DFT results

Formula  Symmetry  System  Method  Remark  Result  observed
B3N2As  I-4m2  -  PET-MAD-S 1.6 (machine-learned potential)  -  average κL at 300 K 62.42 W m-1 K-1; lattice thermal conductivity perpendicular to the c axis at 300 K 76.16 W m-1 K-1; average κL at 300 K (isotopically pure) 64.66 W m-1 K-1  -
SiSSe  #65  4 GPa  r2SCAN+D3(BJ)  doubtful  average κL at 300 K 11.38 W m-1 K-1; average κL at 300 K (isotopically pure) 12.05 W m-1 K-1  -
Nb3K2RbO9  #156  -  r2SCAN meta-GGA  -  average κL at 300 K 6.792 W m-1 K-1; lattice thermal conductivity perpendicular to the c axis at 300 K 7.103 W m-1 K-1; lattice thermal conductivity κL along c at 300 K 6.170 W m-1 K-1; average κL at 300 K (isotopically pure) 6.820 W m-1 K-1  -
ordered Mg0.75Zn0.25O  #12  -0.75% isotropic strain within the (100) plane  r2SCAN meta-GGA  -  average κL at 300 K 17.25 W m-1 K-1; average κL at 300 K (isotopically pure) 18.05 W m-1 K-1  -
ZnGeP2  #115  -  PET-OMat-S (machine-learned potential)  -  average κL at 300 K 46.25 W m-1 K-1; lattice thermal conductivity perpendicular to the c axis at 300 K 48.41 W m-1 K-1; lattice thermal conductivity κL along c at 300 K 41.93 W m-1 K-1; average κL at 300 K (isotopically pure) 52.81 W m-1 K-1  ZnGeP2 (I-42d): thermal conductivity 35 W/(m K) (in the basal plane, 300 K), thermal conductivity 36 W/(m K) (along c, 300 K); ZnGeP2 (chalcopyrite, I-42d): thermal conductivity 0.35 W/(cm K) (single crystal)
GaSb  -  1.5 GPa  DFT (PBEsol)  -  average κL at 300 K 32.10 W m-1 K-1; average κL at 300 K (isotopically pure) 33.07 W m-1 K-1  GaSb (cubic, F-43m) at ambient pressure: thermal conductivity 0.35 W/(cm K), or 35 W/(m K) (298 K)
ordered AlP0.5Sb0.5  #160  4 GPa  PET-MAD-S 1.6 (machine-learned potential)  -  average κL at 300 K 19.77 W m-1 K-1; lattice thermal conductivity perpendicular to the c axis at 300 K 24.62 W m-1 K-1; average κL at 300 K (isotopically pure) 19.92 W m-1 K-1  -
ZnMg5O6  #155  -0.5% isotropic strain within the (0001) plane  PET-OMat-S (machine-learned potential)  -  average κL at 300 K 20.19 W m-1 K-1; lattice thermal conductivity perpendicular to the c axis at 300 K 14.81 W m-1 K-1; lattice thermal conductivity κL along c at 300 K 30.95 W m-1 K-1; average κL at 300 K (isotopically pure) 20.79 W m-1 K-1  -
MoN2  #194  20 GPa  PET-OMat-S+D3(BJ) (machine-learned potential)  -  average κL at 300 K 186.2 W m-1 K-1; lattice thermal conductivity perpendicular to the c axis at 300 K 184.2 W m-1 K-1; lattice thermal conductivity κL along c at 300 K 190.1 W m-1 K-1; average κL at 300 K (isotopically pure) 316.5 W m-1 K-1  -
HfMgN2  #166  -  PET-OMAD-S+D3(BJ) (machine-learned potential)  -  average κL at 300 K 20.57 W m-1 K-1; lattice thermal conductivity perpendicular to the c axis at 300 K 23.90 W m-1 K-1; lattice thermal conductivity κL along c at 300 K 13.92 W m-1 K-1; average κL at 300 K (isotopically pure) 21.02 W m-1 K-1  -
ordered Ge0.75Sn0.25  #12  -  PET-OMAD-S (machine-learned potential)  metallic, and in good metals electrons carry most of the heat; the lattice part leaves out scattering by electrons, so may be too high  average κL at 300 K 16.57 W m-1 K-1; average κL at 300 K (isotopically pure) 17.51 W m-1 K-1  -
ordered Ba0.5Ca0.5S  #194  -  PET-MAD-S 1.6+D3(BJ) (machine-learned potential)  -  average κL at 300 K 4.802 W m-1 K-1; lattice thermal conductivity perpendicular to the c axis at 300 K 4.947 W m-1 K-1; lattice thermal conductivity κL along c at 300 K 4.513 W m-1 K-1; average κL at 300 K (isotopically pure) 4.859 W m-1 K-1  -
LaYV2O8  I-4m2  -  r2SCAN meta-GGA  -  average κL at 300 K 6.071 W m-1 K-1; lattice thermal conductivity perpendicular to the c axis at 300 K 5.527 W m-1 K-1; lattice thermal conductivity κL along c at 300 K 7.158 W m-1 K-1; average κL at 300 K (isotopically pure) 6.076 W m-1 K-1  -
NaAlS2  R3m  -  r2SCAN meta-GGA  -  average κL at 300 K 6.013 W m-1 K-1; lattice thermal conductivity perpendicular to the c axis at 300 K 7.566 W m-1 K-1; lattice thermal conductivity κL along c at 300 K 2.906 W m-1 K-1; average κL at 300 K (isotopically pure) 6.038 W m-1 K-1  -
GaBNP  #156  2 GPa  PET-MAD-S 1.6 (machine-learned potential)  -  average κL at 300 K 131.5 W m-1 K-1; lattice thermal conductivity perpendicular to the c axis at 300 K 154.6 W m-1 K-1; lattice thermal conductivity κL along c at 300 K 85.44 W m-1 K-1; average κL at 300 K (isotopically pure) 141.3 W m-1 K-1  -
Al2CaC2  #164  -  DFT (PBEsol)  -  average κL at 300 K 27.60 W m-1 K-1; lattice thermal conductivity perpendicular to the c axis at 300 K 32.18 W m-1 K-1; lattice thermal conductivity κL along c at 300 K 18.45 W m-1 K-1; average κL at 300 K (isotopically pure) 28.38 W m-1 K-1  -
half-Heusler ScAuSn  F-43m  -  PET-OMAD-S (machine-learned potential)  -  average κL at 300 K 9.304 W m-1 K-1; average κL at 300 K (isotopically pure) 9.376 W m-1 K-1  thermal conductivity 11 W/(m K) (polycrystal, 295 K, less the electrons' part, flash diffusivity with Dulong-Petit heat capacity)
trigonal Se  #152  uniaxial strain ∥ [0001]: +3%  PET-MAD-S 1.6+D3(BJ) (machine-learned potential)  -  average κL at 300 K 1.867 W m-1 K-1; lattice thermal conductivity perpendicular to the c axis at 300 K 0.663 W m-1 K-1; lattice thermal conductivity κL along c at 300 K 4.275 W m-1 K-1; average κL at 300 K (isotopically pure) 1.894 W m-1 K-1  unstrained Se (P3221): thermal conductivity 1.3 W/(m K) (in the basal plane, 300 K, recommended value from a compilation of measurements); unstrained Se (gray (trigonal), P3121): thermal conductivity 4.52 W/(m K) (along c, 298 K); unstrained Se (hexagonal, P3121): thermal conductivity 0.02 W/(cm K) (300 K)
cubic CdS  #216  +1% isotropic strain within the (110) plane  r2SCAN meta-GGA  doubtful: two programs disagree under PBEsol  average κL at 300 K 16.28 W m-1 K-1; average κL at 300 K (isotopically pure) 17.18 W m-1 K-1  unstrained CdS (P63mc): thermal conductivity 15.9 W/(m K) (287 K)
ordered SrS0.5Te0.5  #166  -  PET-OMAD-S (machine-learned potential)  -  average κL at 300 K 3.907 W m-1 K-1; lattice thermal conductivity perpendicular to the c axis at 300 K 3.590 W m-1 K-1; lattice thermal conductivity κL along c at 300 K 4.541 W m-1 K-1; average κL at 300 K (isotopically pure) 3.963 W m-1 K-1  -
ZnF2  #166  -  PET-OMat-S+D3(BJ) (machine-learned potential)  -  average κL at 300 K 4.423 W m-1 K-1; lattice thermal conductivity perpendicular to the c axis at 300 K 5.805 W m-1 K-1; lattice thermal conductivity κL along c at 300 K 1.659 W m-1 K-1; average κL at 300 K (isotopically pure) 4.457 W m-1 K-1  -
ordered Mg0.5Zn0.5S  #156  2 GPa  r2SCAN meta-GGA  -  average κL at 300 K 17.60 W m-1 K-1; lattice thermal conductivity perpendicular to the c axis at 300 K 19.13 W m-1 K-1; lattice thermal conductivity κL along c at 300 K 14.55 W m-1 K-1; average κL at 300 K (isotopically pure) 18.42 W m-1 K-1  -
CuPt-ordered Ga0.5Al0.5As  -  2 GPa  PET-OMAD-S (machine-learned potential)  -  average κL at 300 K 32.36 W m-1 K-1; lattice thermal conductivity perpendicular to the c axis at 300 K 33.09 W m-1 K-1; lattice thermal conductivity κL along c at 300 K 30.91 W m-1 K-1; average κL at 300 K (isotopically pure) 32.73 W m-1 K-1  Ga0.5Al0.5As (alloy, F-43m) at ambient pressure: thermal conductivity 11 W/(m K) (alloy)
4H-SnS2  #186  4 GPa  PET-OMAD-S+D3(BJ) (machine-learned potential)  -  average κL at 300 K 12.42 W m-1 K-1; lattice thermal conductivity perpendicular to the c axis at 300 K 15.92 W m-1 K-1; lattice thermal conductivity κL along c at 300 K 5.413 W m-1 K-1; average κL at 300 K (isotopically pure) 12.96 W m-1 K-1  SnS2 (P-3m1): thermal conductivity 3.45 W/(m K) (nanostructure, 16 nm, in the basal plane, 295 K, microfabricated thermoelectric measurement platform)
GeSiC2  P-6m2  -  PET-OMAD-S+D3(BJ) (machine-learned potential)  -  average κL at 300 K 40.16 W m-1 K-1; lattice thermal conductivity perpendicular to the c axis at 300 K 58.63 W m-1 K-1; lattice thermal conductivity κL along c at 300 K 3.230 W m-1 K-1; average κL at 300 K (isotopically pure) 42.68 W m-1 K-1  -
HfO2  #137  -  r2SCAN meta-GGA  doubtful: two programs disagree under PBEsol  average κL at 300 K 4.150 W m-1 K-1; lattice thermal conductivity perpendicular to the c axis at 300 K 4.388 W m-1 K-1; average κL at 300 K (isotopically pure) 4.153 W m-1 K-1  HfO2 (monoclinic, P21/c): thermal conductivity 1.14 W/(m K); HfO2 (phase not stated): thermal conductivity 1.14 W/(m K) (298 to 698 K)
InGaPSb  Pmm2  +2% biaxial strain in the (100) plane  PET-OMat-S (machine-learned potential)  -  average κL at 300 K 12.10 W m-1 K-1; average κL at 300 K (isotopically pure) 12.25 W m-1 K-1  -
Pb3Ge4  #166  -  r2SCAN meta-GGA  doubtful; metallic, and in good metals electrons carry most of the heat; the lattice part leaves out scattering by electrons, so may be too high  average κL at 300 K 6.883 W m-1 K-1; lattice thermal conductivity perpendicular to the c axis at 300 K 7.944 W m-1 K-1; lattice thermal conductivity κL along c at 300 K 4.759 W m-1 K-1; average κL at 300 K (isotopically pure) 7.027 W m-1 K-1  -
cubic ZnS  -  -  DFT (PBEsol)  doubtful: two programs disagree under PBEsol  average κL at 300 K 41.16 W m-1 K-1; average κL at 300 K (isotopically pure) 48.11 W m-1 K-1  thermal conductivity 27 W/(m K) (cubic, 300 K)
InGaAsSb  Pmn21  -  PET-OMat-S (machine-learned potential)  -  average κL at 300 K 7.384 W m-1 K-1; average κL at 300 K (isotopically pure) 7.424 W m-1 K-1  -
MgZn2O3  P3m1  +1% biaxial strain in the (0001) plane  r2SCAN meta-GGA  -  average κL at 300 K 36.58 W m-1 K-1; lattice thermal conductivity perpendicular to the c axis at 300 K 40.52 W m-1 K-1; lattice thermal conductivity κL along c at 300 K 28.71 W m-1 K-1; average κL at 300 K (isotopically pure) 39.35 W m-1 K-1  -
ordered In0.5Ga0.5Bi  #156  -  DFT (PBEsol)  doubtful: the k-mesh, or the interpolation on it, may be too coarse; metallic, and in good metals electrons carry most of the heat; the lattice part leaves out scattering by electrons, so may be too high  average κL at 300 K 2.116 W m-1 K-1; lattice thermal conductivity perpendicular to the c axis at 300 K 2.292 W m-1 K-1; lattice thermal conductivity κL along c at 300 K 1.765 W m-1 K-1; average κL at 300 K (isotopically pure) 2.121 W m-1 K-1  -